Computed values

Within DFT-r2SCAN, ScTaAg (space group P4/nmm) is found to have a density ρ of 9.559 g/cm^3, an average nearest-neighbor distance of 2.853 Å, an a-axis lattice constant of 3.527 Å, a c-axis length of 9.323 Å and an average Sc-site bond length (14 nearest neighbors) of 3.149 Å. Within DFT-r2SCAN, Mg2CdBN3 (space group P6_3/mmc) (constrained to the Mg2ZnBN3 lattice) is found to have a calculated bandgap of 0.00 eV. Cu3AsS4 (space group P-43m) (under uniaxial strain of -1% in the [110] direction) was studied in DFT-PBEsol (remark: without LO-TO splitting), where its ω_max(Γ) equals 333 cm⁻¹. Fe4Cu5 (space group I4/mmm) was studied in MACE-MPA-0 (machine-learned potential), where its incompressibility equals 139 GPa. Si3C2 (space group Cm) (+1.6% isotropic strain within the (001) plane) was studied in DFT-HSE06, where its DOS near E_F (about ±0.2 eV) equals 0.109 states/eV per atom, its energy relative to the unstrained structure equals 5.807 meV atom⁻¹ and its half-trace of the in-plane stress tensor (compression negative) equals 4.864 GPa. dimagnesium silicate (space group I-42d) was studied in AM05, where its volume per atom equals 11.0 A^3/atom. Experimentally, Mg2SiO4 (Pnma) has a volume of 10.34 Å³/atom (diffraction). SrSbH (space group R3m) was studied in rMGGAC, where its direction-averaged hole mass m_h (harmonic mean) equals 0.291 m₀. H2Hg2O3 (space group P-3m1) was studied in PBEsol+D3(BJ), where its calculated bandgap equals 0.00 eV.